Calculated properties

Cs4CuCl5 (space group P-4m2) / r²SCAN+rVV10 / theoretical least direct gap: 2.23 eV
Ba2TaIrSe6 (space group Pnnm) / r²SCAN+rVV10 / magnetic moment: 0.00 μB per atom
LiMnAs (space group Pnma) / r²SCAN+rVV10 / volume: 16.9 Å³ per atom; vs experiment: LiMnAs (P4/nmm): volume 18.72 Å³/atom (diffraction)
KBe₄SbO₇ (space group F4̄3m) / r2SCAN / density: 4.41 g/cm³ / energy above competing phases: -21 meV/atom / cohesive energy: 5.50 eV/atom
LiCoO2 (space group Fd-3m) / r²SCAN+U / mean linear thermal expansion at 300 K in the full quasi-harmonic approximation by r2SCAN+U: 10.2 10⁻⁶/K / share of the positive part of the expansion at 300 K that modes with a negative Grüneisen parameter cancel, by r2SCAN+U: 0.0 %; vs experiment: LiCoO2 (R-3m): linear thermal expansion coefficient 13 10⁻⁶/K (polycrystal, 95% dense, 323 to 673 K, dilatometry)
RbVO₃ (space group Pbcm) / r²SCAN+rVV10 / theoretical band gap: 3.45 eV; vs experiment: band gap 3.1 eV (powder, 295 K, diffuse reflectance)
Li₂AuBr₃ (space group C222) / HSE06 / volume: 28.1 Å³ per atom
CsPaS₃ (space group Pm3̄m) / r²SCAN+rVV10 / strongest infrared line: 273 cm⁻¹ / strength of the strongest infrared line: 4605 km/mol per formula unit / strength per volume of all the infrared lines: 39.94 km/mol per Å³ / share of the strongest infrared line in the strength of all: 79 % / highest vibration at Γ, without the longitudinal shift: 273 cm⁻¹
Pb₂BeO₃ (space group P321) / PBE / volume: 23.8 Å³ per atom
CaNiGe2O6 (space group C2/c) / a test of r²SCAN+U's magnetic order (no splitting calculated) / mean altermagnetic splitting in HSE06: 0.000 eV
Ta3Fe5B2 (space group P4/mbm) / r2SCAN / formation energy: -0.26 eV per atom
CdTiO3 (space group R3c), gap: HSE06, wavelength: 589, thickness: 500 / r²SCAN with independent particles and HSE06's gap, where absorption reaches 1 per μm / photon energy at which absorption reaches 1 per μm: 4.15 eV
CrB-type SrSi (space group Cmcm) / r2SCAN / shear modulus: 33.6 GPa / Young's modulus: 81 GPa
alpha-FeSO4 (space group Cmcm) / r²SCAN+U / volume: 11.6 Å³ per atom; vs experiment: FeSO4 (Pnma): volume 11.81 Å³/atom (293 K, diffraction)
AcTe (space group Pm-3m) / PBE / formation energy: -1.40 eV per atom
BaP3 (space group P21/c) / DD-RSH-CAM with spin-orbit coupling / theoretical band gap: 2.10 eV
NaTh₂O₃F₃ (space group P3) / r2SCAN / formation energy: -3.88 eV per atom
Sc₂IrPd (space group Fm3̄m) / PBE / density: 9.24 g/cm³ / energy above competing phases: -26 meV/atom / cohesive energy: 5.81 eV/atom / states at Fermi level: 0.51 per eV per atom
CaWMoO₇ (space group P1̄) / r2SCAN / density: 4.79 g/cm³ / energy above competing phases: 123 meV/atom / cohesive energy: 6.01 eV/atom
Pb₂Mg(BO₃)₂ (space group R3̄m) / r²SCAN+rVV10 / magnetic moment: 0.00 μB per atom
CuGaSiSe₄ (space group I4̄) / r²SCAN+rVV10 / theoretical least direct gap: 1.11 eV
ErB₃O₆ (space group R3) / PBE (remark: 4f levels left out) / theoretical least direct gap: 5.32 eV
RbGaS3 (space group P21/c) / HSE06 / theoretical least direct gap: 3.59 eV
Na₂Bi₂Al₃F₁₇ (space group C2/m) / r2SCAN / volume: 12.6 Å³ per atom